First-principles data

Q: What does r²SCAN give for tetragonal TiLi₂Ag₂S₄ [I-42m]?
A: The V/N is 21.0 Å3/atom.

Task: estimate the PET-OMat-S (machine-learned potential) result for orthorhombic SnCdPb₂Te₄ [Imma] (Imma atomic arrangement with 62% mixed pairs).
Answer: V/N 33.1 Å3/atom

Q: What does vdW-DF-cx give for hexagonal Zr₄C₂PSe [P-6m2] (lattice parameters set to Ti₄C₂PSe values)?
A: The density of states within about 0.2 eV of the Fermi energy is 0.348 states/eV per atom.

Task: estimate the SOGGA11 result for chalcopyrite AGS [I-42d] ([100] axis strained uniaxially by +1%).
Answer: theoretical lowest direct band-gap energy E_dir 1.413 eV
In the lab, unstrained AgGaS2 (I-42d) shows a band gap of 2.7 eV.

Q: What does GGA-PBEsol give for tetragonal CdPt₂Cr [P4/mmm]?
A: The density of states within about 0.4 eV of the Fermi energy is 0.705 states/eV per atom and the max. atomic spin moment m_s is 2.070 Bohr magnetons.

Q: What does PET-OMAD-S (machine-learned potential) give for Cu2GeSeS2 [Cc]?
A: The bulk elastic modulus is 76 GPa.

Q: What does r²SCAN give for cubic GaMn₃ [Fm-3m] (ε_biax = +2% in the (111) plane)?
A: The density of states within about 0.2 eV of the Fermi energy is 0.573 states/eV per atom, the ⟨v_F⟩ is 4.139 10⁵ m/s, the electron spin polarization in an energy window around E_F is -6.82 % and the max. atomic spin moment m_s is 3.744 Bohr magnetons.
As measured, unstrained GaMn3 (I4/mmm) has an ordered moment of 2 μB (powder, for Mn, neutron diffraction).

Q: What does GGA-PBEsol give for rhombohedral ZrKTe₂ [R3m]?
A: The frequency of the lowest Γ-point optical mode (negative values denote imaginary frequencies) is 93.51 cm^-1.

Q: What does SG4 give for monoclinic MoSnS₃Se [C2/m]?
A: The density of states within about 0.4 eV of the Fermi energy is 0.495 states/eV per atom.

Q: What does GGA-PBEsol give for tetragonal MoCaBa₂O₆ [I4/m]?
A: The G_Hill is 44.50 GPa, the VRH-averaged elastic modulus E is 119.0 GPa, the C11 is 195.8 GPa, the C12 is 84.65 GPa and the C13 is 76.46 GPa.

Q: What does r²SCAN give for Ni3Ti-type Pt₃Ti ([0001], [11-20] shear strain component = +1.12%)?
A: The mean nearest-neighbour distance is 2.759 angstrom, the min. Ti–1NN distance is 2.757 angstrom and the maximum distance from Ti to its first-shell neighbors is 2.790 angstrom.

Q: What does GLLB-SC give for WOBr4 [I4] (-2.25% biaxial strain in the (001) plane)?
A: The CBM effective mass is 1.10 mₑ.

Q: What does GGA-PBEsol give for orthorhombic Ga₂MnSbO₈ [Cmmm] (remark: without LO-TO splitting)?
A: The highest phonon wavenumber at q = 0 (without LO–TO splitting) is 781 cm^-1.

Task: estimate the mBEEF result for cubic scandium monobismuthide [P2₁3].
Answer: formation enthalpy -0.63 eV per atom

Q: What does HSE give for La3LuSc2O9 [P3m1]?
A: The V/N is 14.0 Å3/atom.

Task: estimate the HSE result for triclinic GaSe₂ [P1] ([100] axis strained uniaxially by +2.4%).
Answer: CBM effective mass 0.25 mₑ